[GGA-PBE] pyrite-type ZnSe2 (Pa-3): volume = 21 Å3/atom
[GGA-PBE] Ge1 N8 Si4 Ti1 (F-43m): volume = 9 Å3/atom
[GGA-PBE] full-Heusler MnCo2Sb: volume = 14 Å3/atom
[r²SCAN] CsCl-type IrAl, pressure: 2.5 GPa: volume = 13 Å3/atom
[MACE-MPA-0 (machine-learned potential)] C1 N1 Ti2 (Pmmm), ordered, space group P4/mmm: volume = 10 Å3/atom
[MACE-MPA-0 (machine-learned potential)] FePd6Au (P4/mmm): volume = 15 Å3/atom
[PBE+D3] LuS (P63mc): volume = 26 Å3/atom [experimental value: LuS (Fm-3m): volume = 18.82 Å³/atom (diffraction)]
[PET-OMAD-S (machine-learned potential)] C3 Mo2 N4 Ti5 (Imm2), +1.5% isotropic strain within the (100) plane: volume = 10 Å3/atom
[Buckingham (force field)] O2 Ti1 (P3_121): volume = 21 Å3/atom [experimental value: O2 Ti1 (P42/mnm): volume = 10.38 Å³/atom (diffraction)]
[GGA-PBEsol] Cd1 Cu2 O4 Sn1 (C2/m), -2% isotropic strain within the (001) plane: volume = 14 Å3/atom
[MACE-MPA-0 (machine-learned potential)] As1 Li2 N1 Pb1 (P4/mmm): volume = 16 Å3/atom
[SevenNet-0 (machine-learned potential)] Sr3TiRu2O9 (Cmmm), +0.75% uniaxial strain along [100]: volume = 13 Å3/atom
[PET-OMAD-S (machine-learned potential)] As1 In4 P3 (Cm), +1% isotropic strain within the (010) plane: volume = 26 Å3/atom
[GGA-PBE] Bi3 Sb5 (R3m): volume = 34 Å3/atom
[r2SCAN+D4] Ag1 Na2 O2 Tl1 (I4mm): volume = 17 Å3/atom
[rev-vdW-DF2] Pb1 Se1 (I4/mmm): volume = 29 Å3/atom [experimental value: Pb1 Se1 (Fm-3m): volume = 28.67 Å³/atom (298 K, diffraction)]